Crystal  Symmetry  Case  Theory  Calculated energy gap [eV]  experimental value
RuO₄  C2/c, No. 15  -  TASK  2.91  -
In₅SnSb₂AsTe  P1, No. 1  biaxial ε_∥ = +2%, (001) plane  HSE06  0.00  -
CHCl₃  P6₃, No. 173  at 8 GPa  rVV10  4.36  -
Bi₂Se₃  R3̄m, No. 166  at 2 GPa  vdW-DF  0.00  Bi2Se3 (tetradymite, R-3m) at ambient pressure: band gap 0.27 eV (298 K)
CaPdCuGa₂  I4̄m2, No. 119  at 5 GPa  vdW-DF-C09  0.00  -
NbMoS₄  R3m, No. 160  applied [112̄0]–[11̄00] shear of +4.5%  HSE06+D3(BJ)  0.00  -
monoclinic MgWO₄  -  biaxial ε_∥ = +0.5%, (001) plane  WC  3.43  unstrained MgWO4 (wolframite, P2/c): band gap 4.06 eV (direct, optical absorption)
Al₂TeSe₂  P1, No. 1  -  r2SCAN  2.52  -
ZrO₂  R3̄m, No. 166  -  rev-vdW-DF2  3.79  ZrO2 (P21/c): band gap 5.5 eV
Y₂Cu₄As₅  I4/mmm, No. 139  [110] axis strained uniaxially by -0.8%  HISS  0.00  -
Cu2CdSiSe2Te2  C2  -3% uniaxial strain along [001], other dimensions held  HSE06  1.48  -
C4H8N10O8  P-1  +1.6% biaxial strain in the (010) plane  ωB97X  8.60  -
Ni₂Sn₃  P3̄m1, No. 164  constrained to the Ni₂In₃ lattice  MS1  0.00  -
BaPb₃S₄  P4/mmm, No. 123  -  AM05  0.94  -
CoI3  C2/m  +1.6% uniaxial strain along [010], other dimensions held  SCAN0  2.58  -
Ni₂Te₃  R3̄, No. 148  -  vdW-DF3-opt1  0.00  -